{"formula": "kesterite Ag2ZnGeS4", "sg": "I-4", "case": "pH: 7", "xc": "a Pourbaix diagram (r²SCAN, with tabulated energies of ions and oxides)", "driving force to decompose in water at pH 7 and 1.23 V [eV per atom]": 3.90, "share of its atoms other than O and H that dissolve or leave as gas at pH 7 and 1.23 V [%]": 100, "volume of the solids with oxygen that it turns into at pH 7 and 1.23 V, over its own": 0.0}
{"formula": "orthorhombic Mg5SrSi2", "sg": "Immm", "xc": "r²SCAN+rVV10", "volume [Å³/atom]": 22.9}
{"formula": "cubic Pb2K2O3", "sg": "I213", "xc": "r²SCAN", "net magnetic moment [μB/atom]": 0.00}
{"formula": "monoclinic W2O5", "sg": "P2/m", "xc": "r²SCAN+U+rVV10", "formation energy [eV/atom]": -2.08, "observed": "W2O5 (phase not stated): formation enthalpy = -1419.2 kJ/mol, or -2.1013 eV/atom"}
{"formula": "orthorhombic TiGeO4", "sg": "Cmmm", "case": "Pd_Ti defect", "xc": "the study of a defect (r²SCAN, against HSE06's band edges)", "defect's formation energy in mid-gap, under the growth that favours it [eV]": 1.00}
{"formula": "monoclinic Zn8Ge8Sb15As", "sg": "C2", "xc": "HSEsol", "density [g/cm³]": 5.71, "energy above competing phases [meV/atom]": 23}
{"formula": "Y2Al3Si", "sg": "R-3m", "xc": "r²SCAN", "volume [Å³/atom]": 19.3}
{"formula": "YScO2", "sg": "R-3m", "case": "(0001) surface", "xc": "r²SCAN+rVV10", "surface energy [J/m2]": 1.33}